Simulation summary

Task: estimate the MS0 result for TiNbF6 (Fm-3m, no. 225) (remark: doubtful).
Answer: maximum site-projected spin moment 1.513 Bohr magnetons

Task: estimate the LDA result for CuSiO3 (Pmma) (-0.8% biaxial strain in the (001) plane) (remark: not the ground state).
Answer: maximum site-projected spin moment 0.638 Bohr magnetons

Q: What does HSE06 give for AgNiF4 (P21/c, no. 14) (up-up-down-down spin configuration)?
A: The maximum site-projected spin moment is 1.786 Bohr magnetons.

Q: What does PBEsol give for BaMnOsO6 (P312) (spins 120° spiral)?
A: The maximum site-projected spin moment is 2.384 Bohr magnetons and the energy relative to the solution from a ferromagnetic initial guess is 38.93 meV per Mn atom.

Task: estimate the LDA result for Cs2ReF6 (P-3m1) (+1.5% biaxial strain in the (0001) plane).
Answer: maximum site-projected spin moment 2.285 Bohr magnetons

Q: What does r2SCAN give for KTmS2 (R-3m, no. 166)?
A: The maximum site-projected spin moment is 1.841 Bohr magnetons.

Q: What does PBEsol give for RbCr5S8 (C2/m, no. 12) ((001) plane strained biaxially by +0.5%)?
A: The maximum site-projected spin moment is 2.647 Bohr magnetons, the strain-induced change in total energy is 0.377 meV atom⁻¹ and the average in-plane stress (tensile positive) is 0.675 GPa.

Task: estimate the LDA result for Heusler MnCo2Si ((111) plane strained biaxially by -2%).
Answer: maximum site-projected spin moment 2.811 Bohr magnetons, strain-induced change in total energy 14.80 meV atom⁻¹ and average in-plane stress (tensile positive) -11.54 GPa
In experiments on unstrained MnCo2Si (L21, Fm-3m), the ordered moment is 3.6 μB (for Mn).

Task: estimate the HSE06 result for Ga2CrTeO8 (Cmmm).
Answer: maximum site-projected spin moment 2.117 Bohr magnetons

Task: estimate the vdW-DF2 result for RbNaIrF6 (P312).
Answer: maximum site-projected spin moment 0.712 Bohr magnetons

Task: estimate the r2SCAN result for PbMn6Te7 (R3m, no. 160).
Answer: maximum site-projected spin moment 4.462 Bohr magnetons

Q: What does mTASK give for Sr2CrNbO6 (Fm-3m) (spins alternating (001) planes)?
A: The maximum site-projected spin moment is 2.988 Bohr magnetons.

Q: What does HSE12 give for Co3PtN (P-4m2, no. 115) (remark: not the ground state)?
A: The maximum site-projected spin moment is 2.150 Bohr magnetons.

Task: estimate the r2SCAN+rVV10 result for C14H16Cu2N8S4 (P-1, no. 2).
Answer: maximum site-projected spin moment 0.510 Bohr magnetons

Q: What does r2SCAN give for PbVF6 (R-3, no. 148)?
A: The maximum site-projected spin moment is 0.995 Bohr magnetons.

Task: estimate the HISS result for Ba2UMnS6 (Fm-3m, no. 225).
Answer: maximum site-projected spin moment 4.146 Bohr magnetons

Q: What does HSE06 give for LaCoNb2O7Br (P4/mmm, no. 123) ((001) plane strained biaxially by +0.75%)?
A: The maximum site-projected spin moment is 2.700 Bohr magnetons.

Task: estimate the PBEsol result for BaSrCrNbO6 (F-43m, no. 216) (collinear AFM, moments changing sign from one (111) plane to the next).
Answer: maximum site-projected spin moment 2.545 Bohr magnetons and energy relative to the FM-initialized state -74.51 meV per Cr atom

Task: estimate the LDA result for IrSeSO8 (Cm, no. 8).
Answer: maximum site-projected spin moment 0.549 Bohr magnetons

Q: What does HSE06 give for CuBi2O6 (C2)?
A: The maximum site-projected spin moment is 0.731 Bohr magnetons.

Q: What does PBEsol give for Mn4Ir3PtSn4 (P-43m) (spins tetrahedral)?
A: The maximum site-projected spin moment is 3.467 Bohr magnetons, the energy relative to the solution from a ferromagnetic initial guess is -85.66 meV per Mn atom and the density of states within about 0.4 eV of the Fermi energy is 0.661 states/eV per atom.

Q: What does LDA give for CoGaGe (P4/nmm, no. 129) ((001) plane strained biaxially by -1.2%) (remark: doubtful: the smearing may have much effect on the result)?
A: The maximum site-projected spin moment is 0.000 Bohr magnetons.

Q: What does r2SCAN give for Mn2O3 (R-3, no. 148) (biaxially strained by -3% in the (0001) plane, cell otherwise fixed)?
A: The maximum site-projected spin moment is 4.654 Bohr magnetons.
Experiment gives unstrained Mn2O3 (Pbca) an ordered moment of 3.5 μB (for Mn, 2 K, neutron powder diffraction).

Q: What does HSE06 give for paramelaconite (Cu4O3)?
A: The maximum site-projected spin moment is 0.694 Bohr magnetons.
Experiment gives Cu4O3 (I41/amd) an ordered moment of 0.46 μB (for Cu, on Cu²⁺, the only magnetic site, by neutron diffraction, on a natural single crystal).